DFT results

| crystal | space group | system | experiment | method | result |
|---|---|---|---|---|---|
| ordered CdSe₀.₅S₀.₅ | R3m | - | - | PBE | density 4.996 g/cm³; mean distance to the nearest neighbour 2.598 Å |
| B2 NbRu | Pm3̄m | - | a = 3.184 Å (diffraction) | PBEsol | density 10.44 g/cm³; mean distance to the nearest neighbour 2.716 Å; lattice constant a 3.137 Å; mean distance from the Nb site to its 8 nearest neighbours 2.716 Å |
| ZrWAlC | P3̄m1 | P3m1 ordering, 17% unlike pairs | - | r2SCAN | density 8.685 g/cm³; mean distance to the nearest neighbour 2.340 Å; lattice constant a 3.154 Å; lattice constant c 27.88 Å |
| stannite-type silver zinc tin sulfide | - | - | a = 5.786, c = 10.829 Å (pirquitasite, stannite type); Ag2ZnSnS4 (pirquitasite, I-4): density = 4.822 g/cm³ (X-ray density, natural mineral) | PBEsol | density 4.927 g/cm³; mean distance to the nearest neighbour 2.391 Å; lattice constant a 5.474 Å; lattice constant c 11.88 Å; shortest distance from Sn to another atom 2.434 Å |
| BaSrZr₂S₆ | P6̄m2 | - | - | PBE | density 3.938 g/cm³; mean distance to the nearest neighbour 2.732 Å; lattice constant a 6.840 Å; lattice constant c 6.240 Å; mean distance from the Zr site to its 6 nearest neighbours 2.560 Å |
| tetragonal rutile vanadium dioxide | - | ↑↓↑↓ spin stacking of (101) planes | VO2 (tetragonal, P42/mnm): density = 4.65 g/cm³ (theoretical density) | PBE | density 4.644 g/cm³; mean distance to the nearest neighbour 1.915 Å |
| AgCuPdSn | F4̄3m | - | - | PBEsol | density 10.35 g/cm³; mean distance to the nearest neighbour 2.744 Å; lattice constant a 6.337 Å; mean distance from the Pd site to its 8 nearest neighbours 2.744 Å |
| cubic CsPbF3 | Pm-3m | -0.75% uniaxial strain along [001] | unstrained CsPbF3 (Pm-3m): density = 6 g/cm³ | PBEsol | density 5.975 g/cm³; mean distance to the nearest neighbour 2.593 Å; shortest distance from Pb to its first shell of neighbours 2.384 Å; longest distance from Pb to its first shell of neighbours 2.405 Å; mean transverse strain 0.140 % |
| B2 rubidium iodide | - | under biaxial strain of +2% in the (001) plane | unstrained RbI (NaCl type, Fm-3m): density = 3.55 g/cm³ | PBEsol | density 4.139 g/cm³; mean distance to the nearest neighbour 3.811 Å; shortest distance from Rb to its first shell of neighbours 3.811 Å; longest distance from Rb to its first shell of neighbours 3.811 Å; strain normal to the (001) plane -0.655 % |
| ZnCdPb₂O₄ | I4mm | - | - | r2SCAN+rVV10 | density 7.913 g/cm³; mean distance to the nearest neighbour 2.174 Å; lattice constant a 5.737 Å; lattice constant c 25.10 Å; mean distance from the Zn site to its 4 nearest neighbours 2.034 Å |
| ZnCd3S4 | Amm2 | Imm2 order | - | PBE | density 4.492 g/cm³; mean distance to the nearest neighbour 2.464 Å; lattice constant a 4.097 Å; lattice constant b 8.221 Å; lattice constant c 11.65 Å |
| epsilon-FeSi-type nickel monosilicide | - | +4.5% strain applied along the [110] axis | unstrained NiSi (B31 (MnP type), Pnma): density = 5.86 g/cm³ | PBE | density 6.193 g/cm³; mean distance to the nearest neighbour 2.349 Å; shortest distance from Si to its first shell of neighbours 2.335 Å; longest distance from Si to its first shell of neighbours 2.513 Å; mean transverse strain -1.729 % |